DFT results

At the rev-vdW-DF2 level, a neutral S vacancy in ZrSSe (P3m1) (27-atom cell) shows an average outward displacement of the defect's nearest neighbors of 0.325 angstrom and a maximum change in position of a host atom of 0.327 angstrom.
According to PBE+D3(BJ), a P substitutional on S (P_S) (next to 3 Ti) in hexagonal TiMoS4 (P-6m2) (1 out of 16) has an energy of substitution of 2.25 eV.
According to GGA-PBEsol, a Pb substitutional on In (Pb_In) in CuPt-type In0.5Ga0.5As (1 out of 7) has an a-axis length of 4.167 angstrom, a lattice parameter c of 20.66 angstrom, an average nearest-neighbor distance at the 4-coordinate dopant site of 2.710 angstrom and a relative change in mean atomic volume of 1.584 %.
At the revTPSS level, In2O3 (P21/m) (remark: doubtful: it includes the strain energy of another functional's geometry) shows an enthalpy of formation of -1.51 eV per atom. Experiment gives In2O3 (Ia-3) a formation enthalpy of -927.4 kJ/mol (298 K).
At the PBEsol+D3(BJ) level, a two-dimensional crystal of monoclinic In5GaSe4S2 (Cm) (1L) shows an EA of 4.50 eV.
According to revTPSS, a (100) slab of monoclinic SiO2 (P21) (film 13.1 angstroms in thickness) has a computed Eg^dir of 1.967 eV. In the lab, bulk SiO2 (P42/mnm) shows an optical gap of 8.75 eV (single crystal, 290 K, optical absorption threshold).
At the HSE06@PBE level, the (110) surface of ZrGeTe4 (Cmc21) (11.5 Å film) shows a computed Eg^dir of 1.041 eV.
At the PET-OMAD-S (machine-learned potential) level, SrZn2Sb2 (P-3m1) shows an atomic volume of 26.3 Å^3/atom. In the lab, it shows a volume of 27.06 Å³/atom (diffraction).